| compound | symmetry | case | method | calculated smallest direct gap [eV] | lab value |
|---|---|---|---|---|---|
| GaIn2P2As | Imm2, no. 44 | - | HSE06+D3(BJ) | 0.959 | - |
| 3R-AlAgO2 | - | (11-20) face, 7.2 Å film | HSE06@PBE | 2.774 | - |
| wurtzite AlAs | P63mc | (11-20) surface, 12.1 Å film | PBE0@PBE | 2.978 | bulk AlAs (zincblende, F-43m): smallest direct gap 3.02 eV (300 K) |
| HfSnO3 | R-3, no. 148 | freestanding sheet, 2 layers | DFT-LDA | 3.329 | - |
| rock salt YN | Fm-3m, no. 225 | (110) face, 8.6 Å film | hybrid DFT (HSE06) | 0.851 | bulk YN (Fm-3m): smallest direct gap 1.45 eV (powder, optical absorption edge) |
| Bi3SbTe6 | Pm | sheet, 2 layers | HSE06@PBE | 0.929 | - |
| SnLi2N2 | P-3m1, no. 164 | (10-11) face, 5.1 Å film | DFT (PBE) | 1.318 | - |
| Si2CGe | Pmn21, no. 31 | (100) face, 8.1 Å film | DFT (PBE) | 0.483 | - |
| MgTa2O6 | P42/mnm | (001) surface, 4.6 Å film | PBE0@PBE | 4.376 | bulk MgTa2O6 (P42/mnm): band gap 4.28 eV (absorption edge in optical transmission) |
| CdGeBr6 | R3, no. 146 | freestanding sheet, 3 layers | HSE06@PBE | 2.479 | - |
| In2O3 | Pbcn, no. 60 | - | HSE06@PBE | 2.416 | In2O3 (Ia-3): band gap 2.6 eV |
| GaInSb2 | P3m1, no. 156 | (11-20) face, 4.5 Å film | DFT (PBEsol) | 1.254 | bulk Ga0.5In0.5Sb (alloy, F-43m): band gap 0.34 eV |
| Mg4Se3Te | Cm, no. 8 | (010) face, 4.3 Å film | HSE06+D3(BJ) | 3.884 | - |
| TlCsClBr | P4mm, no. 99 | (110) face, 3.4 Å film | HSE06@PBE | 4.121 | - |
| SnSi3 | P3m1, no. 156 | (11-20) face, 4.0 Å film, hydrogen-capped | DFT (PBE) | 3.181 | - |
| ZnCd2S2Se | P3m1, no. 156 | (11-20) face, 6.2 Å film | PBE0@PBE | 3.383 | - |
| Zn2BaP2 | I4/mmm, no. 139 | (100) face, 4.0 Å film | DFT (r2SCAN) | 1.552 | - |
| SiSSe | P3m1 | - | hybrid DFT (HSE06) | 2.251 | - |
| GaAl3N4 | Cm | (010) surface, 4.7 Å film | DFT (PBE) | 1.887 | GaAl3N4 (alloy, P63mc): band gap 5.2 eV (film, doped, 295 K, photoluminescence) |
| Cu2MgO3 | Pmmn, no. 59 | (100) face, 8.0 Å film | DFT (PBEsol) | 0.236 | bulk Cu2MgO3 (Pmmn): band gap 1.0 eV |
| TaYO4 | I-4m2, no. 119 | - | DFT (PBE) | 3.034 | TaYO4 (C2/c): optical gap 5.0 eV (single crystal, absorption edge from Tauc plots of polarized transmittance) |
| NaSb | P21/c, no. 14 | (001) face, 11.0 Å film | HSE06@PBE | 1.412 | bulk NaSb (P21/c): band gap 0.82 eV |
| Ruddlesden-Popper PbBa2O4 | - | (001) face, 20.1 Å film | HSE06@PBE | 2.525 | - |
| LaTaN2O | Fmmm | - | HSEsol | 1.625 | LaTaN2O (alloy, Imma): band gap 2.0 eV (optical measurement) |
| GaInSe2 | R3m, no. 160 | freestanding sheet, 2 layers | HSE06@PBE | 1.729 | - |
| SiO2 | I41/amd, no. 141 | (100) face, 3.5 Å film | DFT (PBEsol) | 5.129 | bulk SiO2 (P42/mnm): optical gap 8.75 eV (single crystal, 290 K, optical absorption threshold) |
| SnPbTe2 | R-3m, no. 166 | (11-20) face, 9.2 Å film | hybrid DFT (HSE06) | 1.214 | - |
| TaSiC2 | R3m, no. 160 | (11-20) face, 6.4 Å film | DFT (r2SCAN) | 0.540 | - |
| epsilon-GaSe | - | freestanding sheet, 1 layer | DFT-LDA | 1.972 | bulk GaSe (P-6m2): smallest direct gap 2.13 eV (10 K, quoted from Cingolani 1988) |
| ZnCdSSe | P3m1, no. 156 | (11-20) face, 8.1 Å film | DFT (PBE) | 1.998 | Cd0.5Zn0.5S0.5Se0.5 (wurtzite, P63mc): band gap 2.45 eV (film, 300 K, optical transmission) |
| 1T-PtSe2 | - | freestanding sheet, 1 layer | PBE+D3(BJ) | 1.570 | - |
| CuYTe2 | P3m1, no. 156 | (11-20) face, 6.4 Å film | DFT (PBEsol) | 0.850 | - |